Simulation summary

## MgMn6Sn3Ge3 (space group P-6m2)
DFT (LDA) results
magnetic moment per atom: 1.01 μB/atom

## InCr3O4Cl4, freestanding sheet
DFT-r2SCAN results
magnetic moment per atom: 0.75 μB/atom

## (100) ThCo2As2 surface (space group P4/nmm), 6.2 Å thick film
DFT-r2SCAN results
magnetic moment per atom: 0.29 μB/atom

## Mn3Ge (space group Pm-3m), (111) surface, 8.3 Å film
DFT-PBEsol results
remark: doubtful
magnetic moment per atom: 1.31 μB/atom

## MnFeCo2 (space group Imm2), (010) surface, 8.0 Å film
DFT-PBE results
magnetic moment per atom: 2.31 μB/atom

## (001) cobalt difluoride surface (space group P4_2/mnm), 6.4 Å thick film
PBE+U results
magnetic moment per atom: 1.00 μB/atom

## (010) RuCoNi surface (space group P2_1/m), 3.8 Å thick film
DFT-PBEsol results
magnetic moment per atom: 0.71 μB/atom

## (101) SrCo2P2 surface (space group I4/mmm), 3.5 Å thick film
DFT-PBEsol results
magnetic moment per atom: 0.33 μB/atom

## L12 Ni3Pd (space group Pm-3m)
DFT-r2SCAN results
magnetic moment per atom: 0.69 μB/atom
lab value: Ni0.75Pd0.25 (alloy, Fm-3m): saturation moment per atom = 0.59 μB

## MgEu (space group Pm-3m)
DFT-PBE results
magnetic moment per atom: 3.58 μB/atom

## MoCoSi (space group F-43m)
DFT-PBEsol results
magnetic moment per atom: 0.18 μB/atom

## (11-20) FeMo2 surface (space group P-3m1), 10.9 Å thick film
DFT-PBEsol results
magnetic moment per atom: 0.80 μB/atom

## Ti2TaVO8 (space group P1)
DFT-HSE06 results
magnetic moment per atom: 0.17 μB/atom

## CoAg, film with its surfaces parallel to the (11-20) planes, thickness of about 8 Å, with substitution of the outermost Ag by Pd
RPBE results
magnetic moment per atom: 0.93 μB/atom

## (001) nickel surface, 5.2 Å thick film
DFT-PBE results
magnetic moment per atom: 0.73 μB/atom

## (11-20) vanadium(II) selenide surface (space group P6_3/mmc), 7.3 Å thick film
DFT-PBEsol results
remark: not the ground state
magnetic moment per atom: 1.03 μB/atom

## EuPtAlGa2 (space group C2)
DFT-PBEsol results
magnetic moment per atom: 1.37 μB/atom

## (010) IrCo2Al surface (space group Immm), 6.1 Å thick film
DFT-PBE results
magnetic moment per atom: 0.81 μB/atom

## Co2FeAl (space group P4/mmm)
DFT-PBE results
magnetic moment per atom: 1.27 μB/atom
lab value: Co2FeAl (L2_1 Heusler, partly disordered, Fm-3m): saturation moment per atom = 1.323 μB (SQUID magnetometry)

## HfTiMo2O8 (space group P2)
DFT-PBEsol results
magnetic moment per atom: 0.31 μB/atom

## tantalum mononitride, film with its surfaces parallel to the (10-10) planes, thickness of about 8 Å, with substitution of the outermost Ta by V
DFT-PBEsol results
magnetic moment per atom: 0.26 μB/atom

## Fe3Ge (space group Pm-3m), (111) surface, 4.1 Å film
DFT-PBEsol results
magnetic moment per atom: 1.70 μB/atom

## cobalt metal, film with its surfaces parallel to the (111) planes, slab thickness of about 8 Å
DFT-PBE results
magnetic moment per atom: 1.69 μB/atom

## FeCu (space group P4/mmm)
DFT-PBE results
magnetic moment per atom: 1.34 μB/atom
lab value: FeCu (alloy, Fm-3m): saturation moment per atom = 1.162 μB (0 K, saturation magnetization)